Computed values

We ran HSE06 on gallium substituting for tin (next to 3 S and 3 Se) in a sheet of Sn3S2Se4 (1/9 substitution) (remark: doubtful) and found that its VBM depth below vacuum is 6.40 eV. When a (110)-oriented cubic BeAlB surface (space group F-43m, #216) (8.7 Å thick) is calculated with PBEsol, the density of electronic states g(E) within roughly 0.2 eV on either side of the Fermi level is 0.110 states/eV per atom. When a neutral vacant lithium site (site 4 of 4) in monoclinic Li6Cl5Br (space group P2/m, #10) (24 atoms per supercell, pure elements as reference) is calculated with LDA, the defect formation energy is 4.64 eV. We ran SevenNet-0+D3(BJ) (machine-learned potential) on monoclinic SrHfTaNbO8 (space group Cm, #8) (remark: doubtful: the cell and its end members may not have kept one structure) and found that its mixing energy relative to SrHfTa2O8 and SrHfNb2O8 in the Cm structure is 0.915 meV per atom. We ran PET-OMat-S (machine-learned potential) on trigonal Co3Ni2Cu (space group P-3m1, #164) and found that its formation energy from the elements is 0.01 eV/atom. We ran PBE+D3(BJ) on a sheet of NbSnS4 (space group C2/m) (2 layers) and found that its workfunction is 5.69 eV. We ran PBE on the (10-10) surface of ZrRu2 (space group P63/mmc) (4.4 Å film) (remark: doubtful: it includes the strain energy of another functional's geometry) and found that its surface energy is 2.52 J/m2. When a film with its surfaces parallel to the (110) planes of HfZrZn (around 9 angstroms thick, outermost zinc swapped out for magnesium) is calculated with PBEsol, the density of electronic states g(E) within roughly 0.2 eV on either side of the Fermi level is 1.045 states/eV per atom. When a neutral vacant selenium site in monoclinic WMoS3Se (space group Cm, #8) (36 atoms per supercell, pure elements as reference) is calculated with r2SCAN+rVV10 (remark: doubtful: it includes the strain energy of another functional's geometry), the defect formation energy is 2.57 eV. In experiments on Si (Fd-3m), the volume is 20.02 Å³/atom (diffraction). When silicon is calculated with SevenNet-l3i5 (machine-learned potential), the atomic volume is 20.4 Å^3/atom. We ran PBEsol on a (001)-oriented monoclinic Ni3Sn2Sb2 surface (space group C2/m, #12) (15.4 Å thick) and found that its density of electronic states g(E) within roughly 0.2 eV on either side of the Fermi level is 0.509 states/eV per atom. When a sheet of In2SeS (space group Pm) (2 layers) is calculated with r2SCAN+rVV10, the calculated Eg^dir is 1.689 eV. When rhombohedral chromium silicon telluride (space group R-3, #148) is calculated with rev-vdW-DF2, the formation energy from the elements is -0.13 eV/atom. We ran PBEsol on tin substituting for molybdenum in trigonal HfMoCN (space group P3m1, #156) (x_Sn = 25%) and found that its density of electronic states g(E) within roughly 0.4 eV on either side of the Fermi level is 0.407 states/eV per atom. We ran PBEsol on Pd4SiGe3 (space group Pm) and found that its atomic volume is 15.5 Å^3/atom. We ran vdW-DF-C09 on a free-standing 2D crystal of 1T-chromium ditelluride (2L) and found that its workfunction is 5.11 eV. We ran PBEsol on a neutral vacant copper site in orthorhombic CuTaO3 (space group Cmcm, #63) (calculated in a cell of 30 atoms) and found that its cell spin magnetic moment is 1 μB and its maximum local spin moment is 0.263 μB. When carbon substituting for nitrogen (site 1 of 5) in rhombohedral GaB4N5 (space group R3m, #160) (x_C = 20%) is calculated with r2SCAN, the unit-cell parameter a is 2.657 Å, the cell length c is 34.17 Å, the average distance from the dopant site to its nearest neighbor is 1.594 Å and the change in cell volume per atom is 0.558 %. When a (101)-oriented L10 NiCu surface (space group P4/mmm, #123) (8.0 Å thick) is calculated with LDA (remark: doubtful), the density of electronic states g(E) within roughly 0.2 eV on either side of the Fermi level is 1.216 states/eV per atom. When a (101) film of NiFe (about 10 Å thick ({111} on the underlying cubic axes), with Al for the outermost Fe) is calculated with PBE, the magnetization M is 1.00 Bohr magnetons per atom. We ran rSCAN on Mo substituting for Ta in Li2TaNbO6 (space group R3) (1 in 4) and found that its calculated widest band gap in the vicinity of the Fermi level is 2.708 eV and its calculated gap between the highest occupied and lowest unoccupied levels is 0.000 eV. When a neutral vacant tungsten site (site 1 of 2) in monoclinic MgZnW2O8 (space group P2, #3) (calculated in a cell of 24 atoms) is calculated with PBE, the mean radial shift ⟨Δr⟩ of the defect's first neighbours (negative if inward) is 0.207 Å and the maximum atomic displacement in the host lattice is 0.312 Å. When a (110)-oriented tetragonal zirconium silicate surface (space group I4_1/amd, #141) (9.4 Å thick) is calculated with PBEsol, the calculated Eg^dir is 4.410 eV. When a (100)-oriented orthorhombic zinc silicon nitride surface (space group Pna2_1, #33) (5.3 Å thick) is calculated with PBE, the VBM depth below vacuum is 5.46 eV. We ran SevenNet-0 (machine-learned potential) on monoclinic AlIn3BP5 (space group Cm, #8) and found that its S-wave velocity of the polycrystalline material is 2.506 km s⁻¹ and its θD from elastic constants is 301.0 K. We ran PBE on a neutral vacant nitrogen site (site 4 of 4) in trigonal ordered Ga0.75Al0.25N (space group P3m1, #156) (calculated in a cell of 32 atoms) (remark: doubtful) and found that its cell spin magnetic moment is 0.180 μB and its maximum local spin moment is 0.023 μB. When AuGa (Pnma) is measured, a = 6.267, b = 3.421, c = 6.397 Å (diffraction, on the paper's own axes). When orthorhombic AuGa (space group Pnma, #62) is calculated with r2SCAN, the unit-cell parameter a is 6.069 Å, the cell parameter along the b axis is 3.682 Å, the cell length c is 6.350 Å, the D_calc is 12.48 g/cm3, the average nearest-neighbor distance is 2.601 Å and the shortest nearest-neighbor distance is 2.601 Å. We ran PBEsol+D3(BJ) on a sheet of Ga2TeSe (space group P3m1) (3 layers) and found that its cleavage energy Ecl is 0.52 J/m2. When tellurium substituting for arsenic (site 3 of 3) in triclinic Al6PAs3Sb2 (space group P1, #1) (1/9 substitution) is calculated with PBEsol (remark: doubtful: it includes the strain energy of another functional's geometry), the substitutional energy is 0.90 eV. We ran AM05 on a (110)-oriented germanium surface (H-terminated 4.1 Å slab) and found that its electron affinity χ is 2.96 eV. When tetragonal CSi3 (space group P-4m2, #115) is calculated with LDA, the density of electronic states g(E) within roughly 0.4 eV on either side of the Fermi level is 0.146 states/eV per atom. We ran PBEsol on a (100)-oriented monoclinic RuCo6 surface (space group C2/m, #12) (11.7 Å thick) and found that its average nearest-neighbor distance is 2.415 Å, its film thickness measured between the outermost atomic centers is 10.93 Å and its shortest nearest-neighbor distance is 2.384 Å.